DFT results

Experiment gives In2O3 (Ia-3) a bulk modulus of 184 GPa (powder, synchrotron XRD in diamond anvil cell at room temperature).
Task: estimate the DFT (r2SCAN) result for Rh2O3(II)-type In₂O₃.
Answer: bulk modulus B_0 183 GPa

Q: What does DFT (r2SCAN) give for tetragonal Zr₅U₄C₉ in I4/mmm, no. 139?
A: The bulk modulus B_0 is 210 GPa.

Task: estimate the DFT (r2SCAN) result for rhombohedral Pd₅Cs₉C₅ in R-3, no. 148.
Answer: bulk modulus B_0 25 GPa

Q: What does r²SCAN+rVV10 give for In2GeTe in P-4m2?
A: The bulk modulus B_0 is 46 GPa.

Task: estimate the DFT (r2SCAN) result for monoclinic CeK₂O₃ in C2/m, no. 12.
Answer: bulk modulus B_0 66 GPa

Task: estimate the DFT (r2SCAN) result for cubic Gd₂CaO₄ in Fd-3m, no. 227.
Answer: bulk modulus B_0 114 GPa

Q: What does DFT (r2SCAN) give for triclinic Nb₉Ta₃Ga₂Sc₉CoO₄₈ in P1, no. 1?
A: The bulk modulus B_0 is 190 GPa.

Task: estimate the DFT (r2SCAN) result for orthorhombic Zn₂O₂H₂ in Pmn2₁, no. 31.
Answer: bulk modulus B_0 84 GPa

Q: What does DFT (r2SCAN) give for monoclinic Mg₃Er₄Si₂ in P2/m, no. 10?
A: The bulk modulus B_0 is 55 GPa.

Task: estimate the DFT (PBEsol) result for cubic Pd₂₀Th₃Ge₆ in Fm-3m, no. 225.
Answer: bulk modulus B_0 171 GPa

Q: What does DFT (r2SCAN) give for tetragonal FeSrO₄ in I4₁/amd, no. 141?
A: The bulk modulus B_0 is 65 GPa.

Q: What does DFT (r2SCAN) give for orthorhombic Ni₂Cu₂Te₅Se in Pmmn, no. 59?
A: The bulk modulus B_0 is 61 GPa.

Q: What does DFT (r2SCAN) give for tetragonal PtMg₉Si₁₀P₂₀ in I-4, no. 82?
A: The bulk modulus B_0 is 82 GPa.

Task: estimate the DFT (r2SCAN) result for rhombohedral Ta₃Sc₄C₇ in R-3m, no. 166.
Answer: bulk modulus B_0 229 GPa

Q: What does DFT (r2SCAN) give for orthorhombic FeScSi in Pnma, no. 62?
A: The bulk modulus B_0 is 111 GPa.

Task: estimate the DFT (r2SCAN) result for tetragonal HfScN₂ in P4/nmm, no. 129.
Answer: bulk modulus B_0 248 GPa

Q: What does r²SCAN+rVV10 give for trigonal ZrHfSe₂S₂ in P3m1, no. 156?
A: The bulk modulus B_0 is 36 GPa.

Q: What does DFT (r2SCAN) give for orthorhombic SnLa₃C in Pnma, no. 62?
A: The bulk modulus B_0 is 48 GPa.

Task: estimate the DFT (r2SCAN) result for tetragonal Al₂MnGe in P4/nmm, no. 129.
Answer: bulk modulus B_0 75 GPa

Task: estimate the DFT (r2SCAN) result for monoclinic Ga₂Ta₆Ge₉As in C2, no. 5.
Answer: bulk modulus B_0 164 GPa

Task: estimate the DFT (r2SCAN) result for tetragonal Pd₃Sr₂H₉ in P4/mmm, no. 123.
Answer: bulk modulus B_0 85 GPa

Task: estimate the DFT (r2SCAN) result for monoclinic ordered Sn₀.₁Si₀.₉ in P2₁, no. 4.
Answer: bulk modulus B_0 89 GPa

Task: estimate the DFT (r2SCAN) result for FeCo2Si3 in Cmmm.
Answer: bulk modulus B_0 243 GPa

Task: estimate the DFT (r2SCAN) result for Zr4Mn3Fe3Ni2 in R-3m.
Answer: bulk modulus B_0 118 GPa